Simulation summary

YMn₂Ga₄ (No. 139), (101) face, 4.0-Å-thick slab by GGA-PBEsol => magnetic moment 1.0 Bohr magnetons per atom
ScAg3Al2 (P63/mmc), Ta substituting for Sc, 1 in 6 by GGA-PBEsol => electronic DOS in a window of about ±0.4 eV centered on the Fermi energy 0.436 states/eV per atom
Li₃HTeO₄ (No. 11), neutral missing Te atom (VTe), simulation box of 36 atoms by r2SCAN+D3(BJ) => net spin magnetisation per cell 2 Bohr magnetons, largest atomic spin magnetic moment 0.817 Bohr magnetons
TiAl3-type Pd₃In (No. 139) by DFT-LDA => electronic DOS in a window of about ±0.4 eV centered on the Fermi energy 0.592 states/eV per atom
Pd2In3 (P-3m1), Mn substituting for Pd, 1 in 12 by r²SCAN => energy of substitution 1.4 eV
Sr2Ni3 (Cmce), (110) surface, 6.7 Å film by r2SCAN+rVV10 => calculated band gap E_g 0.0 eV
Ca₂AgZn₂P₃ (No. 194), neutral missing Ag atom (VAg), 48-atom supercell, referenced to the pure elements by GGA-PBEsol => E_f 0.2 eV
InSb₂Te₃Se (No. 6) by r2SCAN+D3(BJ) (remark: doubtful: it includes the strain energy of another functional's geometry) => E_f -0.2 eV atom⁻¹
Cu3AsS4 (Pmn21) by HSE => calculated widest DOS gap near the Fermi level E_F 1.033 eV, calculated energy gap between occupied and unoccupied states 0.976 eV [expt.: band gap 1.24 eV]
V₂CoGa (No. 123), neutral missing Ga atom (Va_Ga), simulation box of 32 atoms by r2SCAN+rVV10 => electronic DOS in a window of about ±0.4 eV centered on the Fermi energy 1.042 states/eV per atom
La₂YLu₃O₉ (No. 156) by r2SCAN+D3(BJ) => calculated widest DOS gap near the Fermi level E_F 4.276 eV, calculated energy gap between occupied and unoccupied states 4.276 eV
Zr₄PdPt₃Ge₄ (No. 6) by WC => electronic DOS in a window of about ±0.4 eV centered on the Fermi energy 0.301 states/eV per atom
Rb2InBiI6 (Fm-3m) by evGW@r2SCAN => calculated band gap E_g 1.2 eV
TiRhZn (No. 63) by rMS-RPBEl => electronic DOS in a window of about ±0.4 eV centered on the Fermi energy 0.576 states/eV per atom
beta-tungsten monoboride by SevenNet-0 (machine-learned potential) => E_f -0.5 eV atom⁻¹ [expt.: WB (α, tetragonal Bg α-MoB-type, I41/amd): formation enthalpy -63 kJ/mol (298 K)]
Hg₃Mg₆SeS₅Te₃ (No. 157) by PET-OMat-S (machine-learned potential) => atomic volume 28 A^3/atom
FrAuSe (No. 63), Hg on the Au site (HgAu), 25% Hg substitution by r²SCAN => cell parameter a 7.351 angstrom, cell length b 8.796 angstrom, unit-cell edge length c 7.374 angstrom, ⟨d⟩ from the doped site to its 2 NNs 2.800 angstrom, relative change in mean atomic volume 2.648 %
Rb2MnHgCl6 (I4/mmm), Br substituting for Cl, 1 in 18 by HSE (remark: not the ground state) => calculated widest DOS gap near the Fermi level E_F 1.559 eV, calculated energy gap between occupied and unoccupied states 1.559 eV, net spin magnetisation per cell 15 Bohr magnetons, largest atomic spin magnetic moment 4.584 Bohr magnetons
Y8CuSe7 (I4/mmm) by GGA-PBEsol => electronic DOS in a window of about ±0.4 eV centered on the Fermi energy 0.479 states/eV per atom
Nb₃W₉S₁₇ClTe₆ (No. 157) by SG4 => electronic DOS in a window of about ±0.4 eV centered on the Fermi energy 0.229 states/eV per atom
YF₃ (yttrium fluoride) (No. 165), (0001) face, 3.5-Å-thick slab by r2SCAN+SOC => calculated smallest direct gap 7.293 eV
MnRh₂Ga (No. 225), (110) face, 10.6-Å-thick slab by r²SCAN => calculated band gap E_g 0.0 eV
Mn₄FeGe₃ (No. 162), neutral missing Fe atom (VFe), simulation box of 32 atoms by r²SCAN => mean outward relaxation of the nearest neighbours around the defect -0.046 angstrom, displacement d_max of the most displaced host atom 0.068 angstrom
YbNiAl (No. 189), (10-10) face, 11.4-Å-thick slab by r2SCAN+rVV10 (remark: doubtful: it includes the strain energy of another functional's geometry) => E_surf 1.6 J/m²
GaAlBN3 (Cmc21), neutral Al-on-B antisite, 24-atom cell, from the pure elements by GGA-PBEsol => E_f -0.7 eV
In4Al4As3Sb5 (Cm), neutral Sb-on-As antisite (site 1 of 2), 32-atom cell, from the pure elements by HSE (remark: doubtful: it includes the strain energy of another functional's geometry) => E_f 0.5 eV
Ti₂Te (No. 139) by r2SCAN+SOC => electronic DOS in a window of about ±0.2 eV centered on the Fermi energy 0.683 states/eV per atom, mean magnitude of the group velocity on the Fermi surface 4.093 10⁵ m/s
Pd₅SnGe (No. 123), neutral missing Pd atom (VPd) (11-fold site), simulation box of 28 atoms by HSE => electronic DOS in a window of about ±0.4 eV centered on the Fermi energy 0.192 states/eV per atom
MgMnZn₆ (No. 38), (010) face, 8.3-Å-thick slab by HSE => calculated band gap E_g 0.0 eV
ZrF₄ (zirconium tetrafluoride) (No. 68), 2D sheet, number of layers: 2 by DFT-LDA => EA 4.6 eV
Ag₃PO₄ (silver phosphate) (No. 161) by MACE-MPA-0 (machine-learned potential) => E_f -1.2 eV atom⁻¹ [expt.: Ag3PO4 (P-43n): formation enthalpy -1005 kJ/mol (298 K)]
YSc₃Te₈ (No. 5) by GGA-PBEsol => electronic DOS in a window of about ±0.4 eV centered on the Fermi energy 0.369 states/eV per atom, mixing energy relative to ScTe₂ and YTe₂ in the Immm structure 8.065 meV/atom